Relaxed structures from a DFT study of Au on Si's site in Si3N4 (P63/m)

They can include metastable forms and reference structures, such as a clean host or a free molecule. Learned potentials proposed many of the starting structures, and made any amorphous part.

A periodic cell (AuN48Si35, charge -1, net moment 2 μB), relaxed in DD-RSH-CAM with forces of up to 0.26 eV/Å left:
84
Lattice="3.8028 -6.5866 5.8122 -7.6055 0 5.8122 -3.8028 -6.5866 -5.8122" pbc="T T T"
N -2.802 -8.75 -2.177
N -2.383 -4.586 -2.163
N -6.294 -6.449 -2.129
Si -3.999 -3.947 -2.091
N -1.168 -11.072 -1.073
Si -3.591 -9.292 -0.73
N -5.175 -8.574 -0.716
N -9.015 -6.809 -0.743
N -1.46 -6.773 -0.731
Si -6.192 -5.447 -0.717
Si -1.573 -5.052 -0.718
N -1.375 -1.96 -0.736
N -4.771 -4.461 -0.629
Au -0.393 -10.622 0.728
N -7.604 -8.781 0.705
N -2.783 -8.785 0.728
N 0.02 -8.56 0.734
Si -6.014 -8.112 0.732
Si -8.983 -7.731 0.726
Si -1.416 -7.699 0.731
N -6.195 -6.391 0.744
N -2.383 -4.592 0.748
N -3.792 -2.204 0.739
Si -2.206 -1.513 0.724
Si -3.979 -3.924 0.772
Si -2.481 -12.06 2.24
Si -5.414 -11.672 2.161
N -3.839 -10.997 2.159
Si -3.596 -9.289 2.186
N -5.178 -8.565 2.181
N -9.007 -6.806 2.197
N -1.472 -6.778 2.195
Si -6.198 -5.446 2.191
Si 1.406 -5.425 2.169
Si -9.154 -5.074 2.199
Si -1.569 -5.059 2.198
N -7.559 -4.403 2.219
N -4.791 -4.441 2.196
N 0.02 -4.386 2.189
Si -7.387 -2.689 2.182
Si 0.213 -2.669 2.181
N -1.375 -1.966 2.184
N -1.145 -11.112 2.526
Si -7.808 -10.507 3.549
N -6.214 -11.207 3.612
N -7.603 -8.787 3.62
N -2.796 -8.759 3.63
Si -6.013 -8.118 3.64
Si 1.568 -8.14 3.608
Si -8.989 -7.753 3.645
Si -1.383 -7.76 3.625
N -6.186 -6.391 3.642
N 1.305 -6.44 3.574
N -2.417 -4.609 3.639
Si -4.001 -3.927 3.628
N -6.582 -2.179 3.632
N -3.806 -2.225 3.617
Si -2.223 -1.552 3.649
Si -5.174 -1.171 3.627
N -0.016 -8.815 3.657
N -3.757 -10.99 5.049
Si 1.323 -5.469 5.018
Si -5.353 -11.664 5.061
Si -3.586 -9.277 5.08
N -5.159 -8.558 5.082
N -1.419 -6.814 5.085
Si -6.208 -5.426 5.081
Si -1.607 -5.089 5.086
N -7.586 -4.386 5.1
N -4.814 -4.407 5.054
N -0.037 -4.412 5.089
Si -7.394 -2.667 5.084
N -6.023 -11.195 6.536
N -2.778 -8.784 6.538
Si -5.982 -8.082 6.535
Si -1.379 -7.764 6.535
N -6.139 -6.352 6.525
N 1.402 -6.373 6.534
N -2.442 -4.637 6.522
Si -4.009 -3.909 6.491
N -6.592 -2.16 6.538
N -4.803 -4.407 7.905
N -5.157 -8.559 7.989
N -1.413 -6.811 7.981

A periodic cell (AuN48Si35, charge +1), relaxed in DD-RSH-CAM with forces of up to 0.13 eV/Å left:
84
Lattice="3.8028 -6.5866 5.8122 -7.6055 0 5.8122 -3.8028 -6.5866 -5.8122" pbc="T T T"
N -2.771 -8.771 -2.173
N -6.326 -6.45 -2.099
N -2.384 -4.551 -2.148
Si -4.017 -4.013 -2.111
N -1.091 -11.166 -0.935
N -1.499 -6.727 -0.754
Si -3.565 -9.315 -0.737
N -5.127 -8.556 -0.691
N -9.044 -6.773 -0.715
Si -6.25 -5.458 -0.689
Si -1.574 -4.996 -0.709
N -4.821 -4.462 -0.663
N -1.393 -1.973 -0.739
N 0.105 -8.459 0.442
N -2.618 -8.896 0.747
Si -5.998 -8.101 0.742
Si -8.988 -7.72 0.733
Si -1.431 -7.6 0.688
N -3.808 -2.221 0.71
Si -2.22 -1.548 0.731
N -7.593 -8.761 0.751
N -6.206 -6.386 0.766
N -2.405 -4.589 0.753
Si -4.011 -3.931 0.759
Au -0.398 -10.255 0.949
Si -2.502 -12.141 2.234
Si -5.404 -11.664 2.178
N -3.808 -11.007 2.18
Si -3.573 -9.312 2.209
N -5.132 -8.543 2.181
N -9.022 -6.775 2.19
N -1.428 -6.779 2.179
Si -6.22 -5.426 2.2
Si 1.408 -5.386 2.203
Si -9.187 -5.044 2.218
Si -1.574 -5.034 2.201
N -7.594 -4.383 2.208
N -4.813 -4.422 2.201
N 0.015 -4.374 2.199
Si -7.376 -2.673 2.187
Si 0.212 -2.656 2.181
N -1.379 -1.969 2.197
N -1.007 -11.388 2.414
N -0.024 -8.85 3.524
N -6.209 -11.166 3.626
Si -7.794 -10.489 3.608
N -2.747 -8.813 3.63
Si -5.972 -8.074 3.638
Si 1.576 -8.137 3.605
Si -1.378 -7.765 3.621
Si -9.002 -7.718 3.631
N 1.33 -6.42 3.604
N -2.421 -4.614 3.644
Si -4.005 -3.909 3.635
N -6.584 -2.161 3.638
N -3.801 -2.208 3.645
Si -5.173 -1.148 3.646
N -7.589 -8.753 3.711
N -6.195 -6.361 3.657
Si -2.211 -1.551 3.668
Si -5.413 -11.631 5.09
N -3.809 -10.982 5.104
Si -3.552 -9.282 5.091
N -5.088 -8.491 5.06
N -1.408 -6.82 5.074
Si 1.305 -5.509 5.084
Si -6.197 -5.373 5.085
Si -1.612 -5.091 5.094
N -7.586 -4.361 5.107
N -4.804 -4.373 5.08
N -0.025 -4.42 5.106
Si -7.394 -2.643 5.089
N -2.769 -8.775 6.546
Si -5.825 -7.955 6.498
Si -1.371 -7.754 6.543
N 1.337 -6.427 6.546
N -6.095 -6.28 6.545
N -2.435 -4.629 6.54
Si -4.002 -3.891 6.53
N -6.59 -2.151 6.545
N -6.148 -11.083 6.577
N -5.156 -8.521 7.97
N -1.407 -6.799 7.993
N -4.804 -4.367 7.979

A periodic cell (AuN48Si35, charge +3), relaxed in DD-RSH-CAM:
84
Lattice="3.8028 -6.5866 5.8122 -7.6055 0 5.8122 -3.8028 -6.5866 -5.8122" pbc="T T T"
N -2.787 -8.79 -2.178
Si -1.515 -7.661 -2.151
N -2.383 -4.532 -2.164
N -6.299 -6.45 -2.11
Si -4.022 -4.033 -2.128
N -1.051 -11.146 -0.765
N -1.605 -6.664 -0.776
N -1.418 -1.99 -0.771
Si -3.605 -9.337 -0.749
N -5.153 -8.573 -0.69
N -9.032 -6.802 -0.719
Si -6.22 -5.468 -0.699
Si -1.595 -4.941 -0.704
N -4.811 -4.453 -0.674
Si -1.473 -7.591 0.605
N -2.662 -8.875 0.728
Si -6.01 -8.098 0.743
Si -8.995 -7.746 0.734
N -3.808 -2.225 0.671
Si -2.224 -1.561 0.716
N -7.598 -8.773 0.848
N -6.203 -6.386 0.762
N -2.408 -4.565 0.759
Si -4.013 -3.924 0.761
Au -0.454 -10.16 0.953
N -1.38 -6.803 2.108
Si -2.506 -12.148 2.226
N -3.816 -11.014 2.172
Si -3.591 -9.326 2.203
N -5.161 -8.551 2.194
N -9.021 -6.794 2.2
Si -6.204 -5.411 2.185
Si 1.401 -5.389 2.216
Si -1.571 -5.042 2.183
N -7.592 -4.38 2.191
N -4.811 -4.412 2.204
N 0.016 -4.381 2.195
Si -7.384 -2.664 2.155
Si 0.194 -2.667 2.162
N -1.389 -1.982 2.187
Si -9.145 -5.066 2.263
N -1.017 -11.361 2.381
N -0.029 -8.877 3.353
N -6.201 -11.18 3.632
N -2.74 -8.821 3.599
Si 1.587 -8.139 3.561
Si -1.387 -7.768 3.561
N 1.38 -6.415 3.619
N -2.426 -4.654 3.63
Si -4.001 -3.927 3.649
N -6.614 -2.147 3.612
Si -5.18 -1.171 3.623
Si -7.79 -10.569 3.708
Si -5.877 -8.004 3.654
N -6.195 -6.336 3.654
N -3.806 -2.221 3.66
Si -2.219 -1.559 3.657
N -7.591 -8.693 4.181
Si -5.343 -11.68 5.043
N -5.026 -8.475 5.042
N -1.387 -6.847 5.032
N -3.786 -10.985 5.09
Si -3.505 -9.288 5.074
Si 1.309 -5.522 5.114
Si -6.212 -5.351 5.095
Si -1.613 -5.119 5.075
N -7.597 -4.35 5.095
N -4.806 -4.374 5.112
N -0.022 -4.439 5.096
Si -7.407 -2.633 5.068
N -7.56 -8.528 5.699
Si -5.848 -7.96 6.421
N -2.752 -8.786 6.532
Si -1.361 -7.76 6.518
N -6.154 -6.302 6.549
N -2.437 -4.655 6.53
N -6.605 -2.15 6.532
N -6.099 -11.11 6.567
N 1.325 -6.445 6.554
Si -3.993 -3.907 6.565
N -5.203 -8.554 7.895
N -1.402 -6.813 7.978
Si -1.601 -5.099 7.969
N -4.795 -4.349 8.05

A periodic cell (AuN48Si35, net moment 3 μB), relaxed in DD-RSH-CAM with forces of up to 0.17 eV/Å left:
84
Lattice="3.8028 -6.5866 5.8122 -7.6055 0 5.8122 -3.8028 -6.5866 -5.8122" pbc="T T T"
N -2.788 -8.757 -2.166
N -2.376 -4.569 -2.16
N -6.282 -6.426 -2.129
Si -3.992 -3.95 -2.106
N -1.092 -11.162 -0.98
Si -3.596 -9.277 -0.725
N -5.171 -8.557 -0.707
N -9.007 -6.802 -0.733
N -1.46 -6.754 -0.73
Si -6.201 -5.442 -0.707
Si -1.567 -5.027 -0.712
N -4.78 -4.451 -0.656
N -1.379 -1.956 -0.73
Au -0.334 -10.413 0.738
N -7.601 -8.773 0.729
N -2.764 -8.781 0.737
N 0.035 -8.495 0.736
Si -6.013 -8.102 0.741
Si -8.981 -7.727 0.734
Si -1.456 -7.639 0.738
N -6.194 -6.383 0.75
N -2.39 -4.585 0.749
N -3.798 -2.204 0.732
Si -2.212 -1.52 0.733
Si -3.989 -3.919 0.765
Si -2.489 -12.073 2.224
Si -5.402 -11.66 2.168
N -3.822 -10.983 2.166
Si -3.599 -9.276 2.198
N -5.175 -8.552 2.192
N -9.001 -6.801 2.206
N -1.473 -6.758 2.208
Si -6.197 -5.436 2.196
Si 1.399 -5.403 2.185
Si -9.145 -5.073 2.216
Si -1.575 -5.032 2.207
N -7.561 -4.39 2.22
N -4.792 -4.429 2.2
N 0.017 -4.372 2.195
Si -7.377 -2.677 2.191
Si 0.214 -2.656 2.187
N -1.373 -1.958 2.192
N -1.073 -11.192 2.446
N -6.198 -11.191 3.621
Si -7.792 -10.514 3.581
N -2.783 -8.766 3.636
N -0.018 -8.812 3.624
Si -6.01 -8.102 3.65
Si 1.573 -8.128 3.619
Si -1.384 -7.747 3.637
N 1.308 -6.421 3.59
N -2.414 -4.591 3.65
Si -3.999 -3.908 3.635
N -6.579 -2.167 3.64
N -3.801 -2.207 3.624
Si -5.171 -1.16 3.634
N -7.602 -8.787 3.666
Si -8.988 -7.746 3.651
N -6.189 -6.377 3.65
Si -2.217 -1.538 3.653
Si -5.346 -11.665 5.061
N -3.762 -10.979 5.065
Si -3.576 -9.269 5.09
N -5.149 -8.536 5.092
N -1.414 -6.801 5.091
Si 1.31 -5.483 5.054
Si -6.201 -5.4 5.083
Si -1.605 -5.074 5.095
N -7.582 -4.37 5.106
N -4.809 -4.388 5.069
N -0.025 -4.398 5.101
Si -7.391 -2.65 5.092
N -6.023 -11.185 6.545
N -2.775 -8.77 6.545
Si -5.918 -8.019 6.542
Si -1.374 -7.751 6.543
N 1.371 -6.389 6.543
N -6.12 -6.317 6.536
N -2.438 -4.624 6.535
Si -4.008 -3.9 6.515
N -6.59 -2.15 6.547
N -5.151 -8.538 7.995
N -1.406 -6.798 7.99
N -4.803 -4.395 7.95

A periodic cell (AuN48Si35, charge +1, net moment 2 μB), relaxed in DD-RSH-CAM with forces of up to 0.16 eV/Å left:
84
Lattice="3.8028 -6.5866 5.8122 -7.6055 0 5.8122 -3.8028 -6.5866 -5.8122" pbc="T T T"
N -2.785 -8.743 -2.16
N -2.375 -4.572 -2.156
N -6.291 -6.421 -2.14
Si -3.991 -3.954 -2.098
N -1.086 -11.144 -0.996
Si -3.597 -9.182 -0.721
N -5.182 -8.548 -0.711
N -9.017 -6.805 -0.734
N -1.443 -6.754 -0.73
Si -6.198 -5.443 -0.711
Si -1.567 -5.027 -0.708
N -4.777 -4.457 -0.65
N -1.383 -1.967 -0.727
Au -0.324 -10.426 0.741
N -7.604 -8.771 0.727
N -2.767 -8.757 0.731
N 0.038 -8.503 0.745
Si -6.023 -8.092 0.743
Si -8.985 -7.727 0.735
Si -1.449 -7.624 0.738
N -6.201 -6.377 0.749
N -3.796 -2.207 0.732
Si -2.21 -1.536 0.734
N -2.383 -4.585 0.758
Si -3.987 -3.923 0.768
N -3.823 -10.985 2.049
Si -2.473 -12.074 2.215
Si -3.605 -9.261 2.181
N -5.178 -8.549 2.188
N -9.003 -6.798 2.202
N -1.461 -6.762 2.215
Si -6.198 -5.436 2.198
Si 1.412 -5.409 2.195
Si -9.142 -5.072 2.219
Si -1.583 -5.042 2.215
N -7.561 -4.391 2.225
N -4.794 -4.431 2.198
Si -7.377 -2.681 2.195
Si 0.213 -2.641 2.197
N -1.376 -1.963 2.197
N 0.018 -4.371 2.299
N -1.091 -11.163 2.457
N -6.185 -11.19 3.608
Si -7.78 -10.507 3.57
N -2.792 -8.775 3.623
N -0.014 -8.815 3.629
Si -6.009 -8.094 3.647
Si 1.577 -8.146 3.62
Si -1.385 -7.767 3.634
Si -8.973 -7.735 3.646
N 1.314 -6.435 3.59
Si -4.014 -3.905 3.633
N -6.581 -2.174 3.645
N -3.808 -2.209 3.626
Si -2.232 -1.532 3.647
Si -5.179 -1.164 3.635
N -7.598 -8.783 3.669
N -6.195 -6.374 3.655
N -2.422 -4.596 3.651
N -3.76 -10.979 5.029
Si 1.399 -5.537 5.047
Si -5.342 -11.671 5.052
Si -3.58 -9.268 5.086
N -5.149 -8.527 5.09
N -1.423 -6.818 5.09
Si -6.204 -5.397 5.085
Si -1.687 -5.128 5.092
N -7.584 -4.37 5.134
N -4.815 -4.383 5.069
N -0.024 -4.403 5.109
Si -7.394 -2.652 5.097
N -6.007 -11.183 6.54
N -2.78 -8.781 6.544
Si -5.905 -8.01 6.544
Si -1.379 -7.769 6.547
N 1.384 -6.397 6.539
N -6.131 -6.311 6.543
N -2.449 -4.626 6.528
Si -4.021 -3.89 6.511
N -6.592 -2.158 6.555
N -4.803 -4.393 7.947
N -5.15 -8.54 7.993
N -1.409 -6.804 7.987
Si -1.611 -5.089 7.965

A periodic cell (AuN48Si35, charge +1, atomic moments summing to 3.1 μB), relaxed in DD-RSH-CAM with forces of up to 0.17 eV/Å left:
84
Lattice="3.8028 -6.5866 5.8122 -7.6055 0 5.8122 -3.8028 -6.5866 -5.8122" pbc="T T T"
N -2.788 -8.743 -2.16
N -2.375 -4.575 -2.155
N -6.292 -6.419 -2.14
Si -3.99 -3.952 -2.097
N -1.089 -11.147 -1.005
Si -3.6 -9.18 -0.721
N -5.185 -8.548 -0.711
N -9.019 -6.807 -0.734
N -1.44 -6.757 -0.73
Si -6.195 -5.44 -0.711
Si -1.565 -5.029 -0.708
N -1.384 -1.964 -0.726
N -4.775 -4.454 -0.649
Au -0.325 -10.438 0.737
N -7.604 -8.771 0.727
N -2.774 -8.754 0.732
Si -6.024 -8.09 0.743
Si -8.987 -7.729 0.735
Si -1.455 -7.626 0.739
N -6.197 -6.374 0.749
N -3.796 -2.206 0.733
Si -2.211 -1.532 0.735
N 0.035 -8.507 0.751
N -2.381 -4.589 0.758
Si -3.984 -3.922 0.769
N -3.824 -10.985 2.052
Si -2.472 -12.07 2.216
Si -3.608 -9.261 2.182
N -5.181 -8.548 2.188
N -9.004 -6.8 2.202
N -1.457 -6.765 2.214
Si -6.195 -5.434 2.198
Si 1.414 -5.407 2.194
Si -9.139 -5.074 2.221
Si -1.579 -5.043 2.214
N -7.559 -4.391 2.226
N -4.792 -4.428 2.198
Si -7.379 -2.681 2.194
Si 0.211 -2.641 2.196
N -1.377 -1.96 2.197
N 0.019 -4.37 2.296
N -1.094 -11.155 2.463
N -6.185 -11.193 3.609
Si -7.779 -10.509 3.569
N -2.795 -8.772 3.624
N -0.013 -8.813 3.629
Si -6.011 -8.092 3.646
Si 1.577 -8.144 3.62
Si -1.386 -7.768 3.634
Si -8.975 -7.738 3.646
N 1.312 -6.435 3.587
N -2.42 -4.599 3.649
Si -4.011 -3.906 3.633
N -6.584 -2.174 3.645
N -3.808 -2.209 3.627
Si -2.234 -1.53 3.647
Si -5.181 -1.166 3.635
N -7.599 -8.783 3.67
N -6.192 -6.372 3.654
N -3.759 -10.979 5.03
Si 1.4 -5.536 5.045
Si -5.339 -11.674 5.051
Si -3.583 -9.268 5.086
N -5.153 -8.527 5.089
N -1.422 -6.82 5.09
Si -6.202 -5.396 5.085
Si -1.686 -5.131 5.091
N -7.584 -4.37 5.132
N -4.811 -4.385 5.069
N -0.024 -4.403 5.109
Si -7.396 -2.652 5.097
N -5.995 -11.179 6.54
N -2.783 -8.779 6.544
Si -5.905 -8.009 6.544
Si -1.38 -7.77 6.548
N 1.385 -6.392 6.539
N -6.134 -6.31 6.542
N -2.445 -4.627 6.528
Si -4.017 -3.891 6.51
N -6.595 -2.158 6.555
N -4.799 -4.394 7.944
N -5.152 -8.54 7.993
N -1.411 -6.807 7.987
Si -1.61 -5.091 7.966
